According to DFT-PBE, Nb2WO8 in Cmmm has a V/N of 12.1 Å3/atom.

According to DFT-PBE, a tetragonal In4AgNi(100) slab in I422 (13.6 Å film) has a ⟨dNN⟩ of 2.734 Å, a film thickness t from the outermost nuclear positions of 12.55 Å and a shortest interatomic distance d_min of 2.622 Å.

According to PBE0@PBE, a rhombohedral PbSrCl4(11-20) slab in R-3m (7.5 Å film) has a VBM depth below vacuum of 7.65 eV.

According to PET-MAD-S 1.6 (machine-learned potential), orthorhombic K2SeS2 in Cmc2_1 has an E_form of -0.99 eV per atom.

At the PBE0@PBE level, the (001) surface of cubic CsO4Cl in F-43m (4.0 Å film) shows a theoretical Eg of 7.84 eV.

At the DFT (r2SCAN) level, orthorhombic Fe2BaS3 in Cmcm (remark: doubtful) shows a density of states within about 0.4 eV of the Fermi energy of 0.506 states/eV per atom.

According to DFT (r2SCAN), Si substituting for N in a sheet of BN (1 in 16) (remark: doubtful) has a VBM depth below vacuum of 5.47 eV.

At the DFT (r2SCAN) level, a rhombohedral AlInSc2N4(11-20) slab in R-3m (7.9 Å film) shows a theoretical lowest direct bandgap of 1.037 eV.

According to DFT-PBEsol, Cd substituting for Al (site 1 of 7) in InAl7N8 in P3m1 (3.57% Cd) (remark: doubtful: the moment doesn't fit the electron count, so bands are partly filled on this k-mesh) has a net spin magnetic moment per cell of 0.597 μB and a largest atomic spin magnetic moment of 0.147 μB.

According to DFT (r2SCAN), the (110) surface of stishovite (SiO2) in P42/mnm (5.9 Å film) has a theoretical lowest direct bandgap of 5.011 eV. In the lab, bulk SiO2 (P42/mnm) shows an optical gap of 8.75 eV (single crystal, 290 K, optical absorption threshold).

At the revPBE+D3(BJ) level, Sn substituting for Ga in GaAl7 in Cmmm (1 in 4) shows a density of states within about 0.4 eV of the Fermi energy of 0.383 states/eV per atom.

According to SevenNet-l3i5 (machine-learned potential), neutral fluorine at an interstitial site (F_i) in zincblende SiGe in F-43m (32-atom cell, Si-rich) has an E_f of -1.23 eV.